First-principles data

AlFe2B2 in Pbam by r2SCAN meta-GGA -> maximum on-site magnetic moment 1.59 Bohr magnetons, magnetization 0.78 T, modulus of the electron spin polarization P(EF) 85 %, energy of the lowest non-ferromagnetic order relative to the ferromagnetic state 52 meV per magnetic atom; vs lab value: AlFe2B2 (orthorhombic AlFe2B2 type, Cmmm): ordered moment = 1 μB (powder, for Fe, magnetometry); FeAl0.5B (alloy, Cmmm): saturation moment per atom = 0.476 μB (2 K, SQUID saturation magnetization)
B20 RhSi, H(i) defect by r2SCAN meta-GGA -> binding energy Eb of one inserted H atom -1.32 eV, change in cell volume induced by one extra hydrogen atom 3.4 Å3, net cell magnetic moment change ΔM for one added H atom 0.00 Bohr magnetons
Nb3Au in P4/mmm, (001) surface by r2SCAN meta-GGA (remark: on the Nb side of (001), next to Nb) -> r2SCAN dissociative adsorption energy of H2O (adjacent fragments) -2.39 eV
AlNb3Si2Sb3 in Pmmn by r2SCAN+rVV10 -> shear modulus 105 GPa, Young's modulus 252 GPa
Ga3Hf5 in P63/mcm by r2SCAN meta-GGA -> calculated Eg 0.00 eV
K2B4N5H in Pnma by r2SCAN meta-GGA (remark: with most of the surface rearranged) -> weighted surface energy γ̄ (Wulff shape) 0.46 J/m^2, relative area of the most exposed facet family in the Wulff construction 46 %, ECS flatness 1.15, crystal elongation from the Wulff construction 3.67, equilibrium crystal shape (ECS) sphericity Ψ 0.73, formation energy of a 5-nanometer particle -0.938 eV atom⁻¹
VBaCsO4 in Pnma by HSE06 hybrid DFT -> calculated Eg 5.65 eV
perovskite RhBiO3 by HSE06 hybrid DFT -> calculated Eg 1.88 eV; vs lab value: band gap = 1.3 eV (powder, diffuse reflectance)
Ba3ZnO4 in R-3c by HSE06 hybrid DFT -> calculated Eg 3.48 eV
AlGaRe2Si2 in Pmma by r2SCAN meta-GGA -> formation energy per atom -0.42 eV atom⁻¹
PbSrTe2 in P4/mmm, neutral V(Te) defect, Te-rich regime by r2SCAN+rVV10 -> ΔEf 2.95 eV
AlTlF6 in R-3 by r2SCAN+rVV10 -> atomic volume 12.2 Å3/atom